Computed values

VMoO5 (P4/n) by LDA+U → maximum site-projected spin moment 0.989 μB [lab value: ordered moment = 0.41 μB (for V, 2 K, neutron powder diffraction)]
(100)-oriented InAu7Ge2 surface (I4/mmm, #139), 6.5 Å film by MACE-MPA-0 (machine-learned potential) (remark: doubtful: the cell's symmetry or starting geometry may have kept it from a lower structure) → surface energy 0.56 J m⁻²
CdZnGe2As4 (I-4) by PET-OMat-S (machine-learned potential) → E_form -0.11 eV per atom
Na4Al2Sc2Te3Se5 (Cm, #8) by HSE → electron band mass 0.34 m_0
antifluorite Mg2Si, chlorine-on-silicon substitution, 1 in 16 by r²SCAN (remark: doubtful: a label or description may not fit the structure that was computed) → mean dopant–neighbour distance over the 8 closest atoms 3.056 Å
scheelite-type YVO4 (I41/a), (101) surface, 13.7 Å film by r2SCAN+rVV10 → surface energy 1.31 J m⁻²
Ru2Al3 (I4/mmm, #139), platinum-on-aluminum substitution (next to 6 Al and 8 Ru), 6.67% Pt by r2SCAN+D3(BJ)+SOC → D(E) averaged from about 0.4 eV below to about 0.4 eV above EF 0.232 states/eV per atom
Ta2PdS6 (C2/m), Se substituting for S (site 2 of 3), 1 in 18 by r2SCAN+D3(BJ) → energy of substitution 0.44 eV
(100)-oriented BaMgBiF surface (P4/nmm, #129), 13.9 Å film by TM → EA 2.32 eV
(110)-oriented Pt2NiCu3 surface (C2/m, #12), 10.1 Å film by GGA-PBEsol → D(E) averaged from about 0.2 eV below to about 0.2 eV above EF 0.856 states/eV per atom
CsAgCdTe2 (I-4m2, #119) by GGA-PBEsol → electron band mass 0.14 m_0
GaAl4P4As (Cm, #8), neutral antisite aluminum on the phosphorus sublattice (site 2 of 4), 30-atom cell, from the pure elements by DFT-LDA (remark: doubtful) → defect formation energy 4.41 eV
Rb2H2Te (C2/c, #15) by PET-OMAD-S (machine-learned potential) → Hill shear modulus 5.91 GPa, E_VRH 15.29 GPa, polycrystalline Poisson's ratio ν (Hill average) 0.292, longitudinal sound velocity vl (polycrystalline) 2.444 km s⁻¹, S-wave velocity of the polycrystalline material 1.323 km s⁻¹, Debye temperature ΘD from the average sound velocity 142.2 K
LaRh6Sn4 (P-6m2, #187) by r²SCAN → E_form -0.59 eV per atom
Mg2AgGaSe4 (I-42m), (100) surface, 14.9 Å film by GGA-PBEsol → calculated lowest direct bandgap 1.119 eV
Na2Cu2CrTe4 (C2/m), (010) surface, 5.9 Å film by r²SCAN → surface energy 0.44 J m⁻²